{"compound": "Na₂NF", "space_group": "P6̄m2, #187", "system": "at 5 GPa", "method": "PBEsol", "unit cell dimension a [Å]": 3.531, "unit-cell parameter c [Å]": 9.458, "ρ [g/cm^3]": 2.568, "average nearest-neighbour interatomic distance [Å]": 2.069, "mean distance between the sodium site and the 6 closest atoms [Å]": 2.376}
{"compound": "Pt₅InP", "space_group": "P4/mmm, #123", "system": "+1% biaxial strain in the (110) plane", "method": "PBE", "unit cell dimension a [Å]": 4.001, "unit-cell parameter c [Å]": 7.148, "ρ [g/cm^3]": 16.27, "average nearest-neighbour interatomic distance [Å]": 2.561, "minimum first-shell coordination distance d_min of In [Å]": 2.805, "maximum distance from In to its first-shell neighbors [Å]": 2.927, "experiment": "unstrained Pt5InP (tetragonal, P4/mmm): a = 3.93, c = 6.95 Å"}
{"compound": "Ni₄AgZn₅", "space_group": "P4/mmm, #123", "system": "+0.75% uniaxial strain along [110]", "method": "PBE", "unit cell dimension a [Å]": 2.752, "unit-cell parameter c [Å]": 17.02, "ρ [g/cm^3]": 8.625, "average nearest-neighbour interatomic distance [Å]": 2.537, "minimum first-shell coordination distance d_min of Ag [Å]": 2.752, "maximum distance from Ag to its first-shell neighbors [Å]": 2.865}
{"compound": "HfTi₂MoN₄", "space_group": "P3m1, #156", "system": "at 1.5 GPa", "method": "PBE", "unit cell dimension a [Å]": 2.967, "unit-cell parameter c [Å]": 10.72, "ρ [g/cm^3]": 8.660, "average nearest-neighbour interatomic distance [Å]": 2.147, "minimum first-shell coordination distance d_min of N [Å]": 2.111, "maximum distance from N to its first-shell neighbors [Å]": 2.292}
{"compound": "HfSiC₂", "space_group": "P6₃mc, #186", "method": "PBE", "unit cell dimension a [Å]": 3.309, "unit-cell parameter c [Å]": 11.18, "ρ [g/cm^3]": 7.224, "average nearest-neighbour interatomic distance [Å]": 1.976}
{"compound": "BiSbSeTe2", "space_group": "C2/m", "system": "+3% biaxial strain in the (100) plane", "method": "PBE+D3(BJ)", "unit cell dimension a [Å]": 19.13, "unit-cell parameter b [Å]": 4.369, "unit-cell parameter c [Å]": 7.576, "ρ [g/cm^3]": 7.036, "average nearest-neighbour interatomic distance [Å]": 3.009, "minimum first-shell coordination distance d_min of Te [Å]": 2.980}
{"compound": "TiNbCo₄", "space_group": "F4̄3m, #216", "method": "PBE", "unit cell dimension a [Å]": 6.688, "ρ [g/cm^3]": 8.361, "average nearest-neighbour interatomic distance [Å]": 2.492, "minimum first-shell coordination distance d_min of Nb [Å]": 2.774, "maximum distance from Nb to its first-shell neighbors [Å]": 2.896}
{"compound": "Cu₂InAlO₄", "space_group": "C2/m, #12", "system": "+1% uniaxial strain along [100]", "method": "PBEsol", "unit cell dimension a [Å]": 11.62, "unit-cell parameter b [Å]": 3.038, "unit-cell parameter c [Å]": 5.397, "ρ [g/cm^3]": 5.875, "average nearest-neighbour interatomic distance [Å]": 1.893, "minimum first-shell coordination distance d_min of Al [Å]": 1.915}
{"compound": "CsBa₂AsBr₂", "space_group": "P6̄m2, #187", "method": "PBE", "unit cell dimension a [Å]": 4.719, "unit-cell parameter c [Å]": 13.11, "ρ [g/cm^3]": 4.218, "average nearest-neighbour interatomic distance [Å]": 3.441, "minimum first-shell coordination distance d_min of As [Å]": 3.282, "maximum distance from As to its first-shell neighbors [Å]": 3.282}
{"compound": "Pb2ZrSnO6", "space_group": "P4/mmm", "system": "at 16 GPa", "method": "r²SCAN", "unit cell dimension a [Å]": 4.026, "unit-cell parameter c [Å]": 7.992, "ρ [g/cm^3]": 9.235, "average nearest-neighbour interatomic distance [Å]": 2.161, "minimum first-shell coordination distance d_min of Pb [Å]": 2.817, "maximum distance from Pb to its first-shell neighbors [Å]": 2.855}
{"compound": "Al₈C₃N₄", "space_group": "R3̄m, #166", "system": "at 10 GPa", "method": "PBEsol", "unit cell dimension a [Å]": 3.162, "unit-cell parameter c [Å]": 54.53, "ρ [g/cm^3]": 3.248, "average nearest-neighbour interatomic distance [Å]": 1.861, "minimum first-shell coordination distance d_min of N [Å]": 1.820, "maximum distance from N to its first-shell neighbors [Å]": 1.941, "experiment": "Al8C3N4 (R-3m) at ambient pressure: a = 3.211, c = 55.08 Å (X-ray diffraction), density 3.05 g/cm³"}
{"compound": "PbRe₂O₆", "space_group": "R3̄m, #166", "method": "PBE", "unit cell dimension a [Å]": 10.61, "unit-cell parameter c [Å]": 11.31, "ρ [g/cm^3]": 9.153, "average nearest-neighbour interatomic distance [Å]": 2.003, "minimum first-shell coordination distance d_min of Re [Å]": 1.896, "maximum distance from Re to its first-shell neighbors [Å]": 2.074, "experiment": "a = 10.37, c = 11.118 Å (rhombohedral phase I, 300 K, hexagonal setting, powder XRD)"}